First-principles data

Task: estimate the r²SCAN result for Ga$_{4}$RuY (P2$_{1}$/m).
Answer: Drude plasma frequency 3.53 eV, rms Fermi velocity ⟨v_F²⟩^(1/2) 4.87 ×10⁵ m/s, electrical resistivity times electron MFP 20.9 ×10⁻¹⁶ Ω m², minimum plasma energy ħω_p 2.93 eV, Drude plasma energy (maximum over directions) 4.26 eV and figure of merit ρλ along the optimal transport axis 14.1 ×10⁻¹⁶ Ω m²

Q: What does r2SCAN+SOC give for TiV5Ru6 (Immm)?
A: The μ$_{orb}$ of Ti (spins ∥ c) is -0.002 Bohr magnetons and the m$_{orb}$(Ti) for M ∥ a is -0.003 Bohr magnetons.

Q: What does r2SCAN+U give for V$_{2}$NiO$_{6}$ (P4$_{2}$/mnm)?
A: The V/N is 9.8 Å3/atom.
As measured, V2NiO6 (P-1) has a volume of 10.88 Å³/atom (diffraction).

Q: What does r2SCAN+U give for Mn$_{2}$CoO$_{4}$ (P4$_{1}$)?
A: The m$_{h}$* (ab plane) is 5.3 m0 and the hole effective mass along c is 1.9 m0.

Q: What does r²SCAN give for Sn$_{4}$ZnRh$_{3}$Sr$_{2}$ (P$\bar{4}$m2)?
A: The ρ × λ (worst axis) is 27.6 ×10⁻¹⁶ Ω m².

Task: estimate the r²SCAN result for Rb$_{2}$Ca$_{2}$S$_{3}$O$_{12}$ (P2$_{1}$3).
Answer: energy separation between the two highest valence bands 0.00 eV

Q: What does r2SCAN+rVV10 give for InTl$_{2}$NaCl$_{4}$ (P2/m)?
A: The main component V$_{zz}$ of the EFG tensor at Na is 0.182 ×10²¹ V/m², the EFG asymmetry parameter η at the Na site is 0.53, the absolute value of the nuclear quadrupole coupling constant of sodium is 0.458 MHz, the highest-frequency Na NQR line is 0.239 MHz, the main component V$_{zz}$ of the EFG tensor at In is -1.65 ×10²¹ V/m² and the EFG asymmetry parameter η at the In site is 0.62.

Q: What does r²SCAN give for InMg (Pmma)?
A: The elastic stiffness constant C$_{44}$ is 14.3 GPa, the elastic stiffness constant C$_{55}$ is 4.2 GPa and the elastic stiffness constant C$_{66}$ is 9.5 GPa.